We ran PBEsol on In₂Al₂PBi₃ [Pmm2, No. 25] ((010) plane strained biaxially by -2.4%) and found that its lattice parameter a is 4.364 Å, its lattice parameter b is 9.099 Å, its cell length c is 6.138 Å, its mass per unit volume is 6.414 g/cm^3, its average nearest-neighbour interatomic distance is 2.600 Å and its shortest Bi–neighbor distance in the first coordination shell is 2.697 Å.
When MnFe₂Ni₃ intermetallic [P2/m, No. 10] is calculated with PBE, the lattice parameter a is 4.342 Å, the lattice parameter b is 2.591 Å, the cell length c is 6.203 Å, the mass per unit volume is 8.161 g/cm^3, the average nearest-neighbour interatomic distance is 2.489 Å and the lattice parameter β (conventional cell) is 91.83 °.
We ran r2SCAN on SiO₂ [Cc, No. 9] (-2.4% uniaxial deformation along [010]) and found that its lattice parameter a is 5.091 Å, its lattice parameter b is 8.402 Å, its cell length c is 8.210 Å, its mass per unit volume is 2.276 g/cm^3, its average nearest-neighbour interatomic distance is 1.607 Å and its shortest Si–neighbor distance in the first coordination shell is 1.602 Å. Experiment gives SiO2 (Cc) a = 18.54, b = 4.99, c = 23.83 Å (X-ray diffraction, on the paper's own axes). Experiment gives unstrained SiO2 (low tridymite (monoclinic), Cc) a density of 2.27 g/cm³ (293 K).
We ran PBE on CdZnSeTe [R3m] and found that its lattice parameter a is 4.369 Å, its cell length c is 21.36 Å, its mass per unit volume is 5.425 g/cm^3 and its average nearest-neighbour interatomic distance is 2.578 Å.
When SrPbTi₂O₆ (strontium lead titanium oxide) [Pmm2, No. 25] is calculated with PBEsol, the lattice parameter a is 3.892 Å, the lattice parameter b is 7.796 Å, the cell length c is 3.996 Å, the mass per unit volume is 6.663 g/cm^3, the average nearest-neighbour interatomic distance is 2.028 Å and the shortest Sr–neighbor distance in the first coordination shell is 2.639 Å.
When InAl3C3 [P-6m2] (+1.5% uniaxial strain along [1-100]) is calculated with PBEsol, the lattice parameter a is 3.435 Å, the cell length c is 9.420 Å, the mass per unit volume is 4.048 g/cm^3, the average nearest-neighbour interatomic distance is 2.022 Å, the shortest Al–neighbor distance in the first coordination shell is 1.970 Å and the maximum distance from Al to its first-shell neighbors is 2.127 Å.
We ran PBEsol on HfZrO₄ (hafnium zirconium oxide) [Pc, No. 7] and found that its lattice parameter a is 5.105 Å, its lattice parameter b is 5.186 Å, its cell length c is 5.270 Å, its mass per unit volume is 8.057 g/cm^3, its average nearest-neighbour interatomic distance is 2.074 Å and its lattice parameter β (conventional cell) is 99.59 °.
We ran PBE on Sc₃AlGaN₅ (scandium aluminum gallium nitride) [Imm2, No. 44] and found that its lattice parameter a is 3.091 Å, its lattice parameter b is 4.459 Å, its cell length c is 15.34 Å, its mass per unit volume is 4.737 g/cm^3, its average nearest-neighbour interatomic distance is 2.146 Å and its shortest Ga–neighbor distance in the first coordination shell is 2.099 Å.
We ran r2SCAN on ZrTaNbN₃ (zirconium tantalum niobium nitride) [Imm2, No. 44] and found that its lattice parameter a is 3.147 Å, its lattice parameter b is 4.438 Å, its cell length c is 9.616 Å, its mass per unit volume is 10.07 g/cm^3, its average nearest-neighbour interatomic distance is 2.199 Å and its shortest N–neighbor distance in the first coordination shell is 2.157 Å.
When Tb₃Fe₂Si₇ (terbium iron silicide) [Cmmm, No. 65] is calculated with PBE, the lattice parameter a is 4.028 Å, the lattice parameter b is 24.55 Å and the cell length c is 4.099 Å.
When BiSbSe2Te [R3m] (+2.4% biaxial strain in the (0001) plane) is calculated with PBE+D3(BJ), the lattice parameter a is 4.272 Å, the cell length c is 27.98 Å, the mass per unit volume is 6.944 g/cm^3, the average nearest-neighbour interatomic distance is 2.928 Å, the shortest Sb–neighbor distance in the first coordination shell is 2.847 Å and the maximum distance from Sb to its first-shell neighbors is 3.160 Å. As measured, unstrained BiSbSe2Te (R3m) has a = 4.16, c = 29.41 Å (powder XRD of crushed crystals).
We ran PBEsol on InGa₃O₆ (indium gallium oxide) [Cm, No. 8] (remark: doubtful) and found that its lattice parameter a is 11.46 Å, its cell length c is 6.750 Å and its maximum distance from Ga to its first-shell neighbors is 2.159 Å.
We ran PBEsol on rocksalt NbN and found that its lattice parameter a is 4.378 Å, its mass per unit volume is 8.462 g/cm^3, its average nearest-neighbour interatomic distance is 2.189 Å and its minimum distance from Nb to any other atom is 2.189 Å. In experiments on it, a = 4.39 Å (δ, cubic) and the density is 8.4 g/cm³ (fcc, 298 K).
We ran r2SCAN on PbSi7 [Pm] and found that its lattice parameter a is 6.544 Å, its lattice parameter b is 3.937 Å, its cell length c is 6.866 Å, its mass per unit volume is 3.790 g/cm^3, its average nearest-neighbour interatomic distance is 2.385 Å and its lattice parameter β (conventional cell) is 90.05 °.
We ran PBE+U on CaCuNiF₆ (calcium copper nickel fluoride) [P-31c, No. 163] and found that its lattice parameter a is 5.271 Å and its cell length c is 9.887 Å.
We ran PBEsol on SnGe₉ (tin germanide) [Imm2, No. 44] (at 6 gigapascals) and found that its lattice parameter a is 3.977 Å, its lattice parameter b is 19.89 Å, its cell length c is 5.619 Å, its mass per unit volume is 5.769 g/cm^3, its average nearest-neighbour interatomic distance is 2.415 Å and its shortest Sn–neighbor distance in the first coordination shell is 2.535 Å.